* RuCo$_{2}$NiSi$_{8}$ [P4/mmm], Ga at the Co position ($\mathrm{Ga_{Co}}$), substitution level 1/4: revPBE electronic density of states near the Fermi level (within about 0.4 eV) 0.294 states/eV per atom
* FePd(11$\bar{2}$0) surface [R$\bar{3}$m], 8.1 Å thick: PBE magnetic moment per atom 1.7 Bohr magnetons per atom
* ordered GaTe$_{0.75}$S$_{0.25}$ [P3m1], neutral S on the Te site ($\mathrm{S_{Te}}$) (site 2 of 3), supercell size: 32 atoms: HSE06@PBE computed maximum bandgap in the neighbourhood of the Fermi energy 0.540 eV, computed occupied-unoccupied gap 0.540 eV
* ZrN [P6$_{3}$/mmc]: PBE (remark: doubtful: it includes the strain energy of another functional's geometry) formation enthalpy -1.4 eV atom⁻¹ [experiment: ZrN (Fm-3m): formation enthalpy = -365.3 kJ/mol (298.15 K)]
* PdAsP [Cc]: LDA (remark: doubtful) computed maximum bandgap in the neighbourhood of the Fermi energy 0.466 eV, computed occupied-unoccupied gap 0.466 eV [experiment: PdAsP (phase not stated): band gap = 0.45 eV]
* TiW [P2$_{1}$/m]: PBE electronic density of states near the Fermi level (within about 0.2 eV) 1.173 states/eV per atom, ⟨v$_{F}$⟩ 3.372 10⁵ m/s
* PtNi$_{2}$Al$_{3}$(010) surface [Cmmm], 6.2 Å thick: PBE (remark: doubtful: it includes the strain energy of another functional's geometry) γ$_{surf}$ 1.6 J m-2
* hcp Hf: MACE-MPA-0 (machine-learned potential) volume per atom 22 Å3/atom [experiment: volume = 22.35 Å³/atom (diffraction)]
* PbSiN$_{2}$ [P3m1], nanosheet, 1L: LDA computed E$_{g}$ 1.3 eV
* HfW$_{2}$MoN$_{4}$ [Pm]: LDA volume per atom 10 Å3/atom
* marcasite-type OsP$_{2}$: PBEsol computed E$_{g}$ 0.8 eV [experiment: optical gap = 1.2 eV (at 300 K, by optical reflectance, on a polycrystal)]
* Ca$_{6}$SnGeO$_{2}$ [Fm$\bar{3}$m]: r2SCAN+rVV10 (remark: doubtful: it includes the strain energy of another functional's geometry) mixing energy relative to Ca$_{3}$SnO and Ca$_{3}$GeO in the Pm$\bar{3}$m structure 5.394 meV atom⁻¹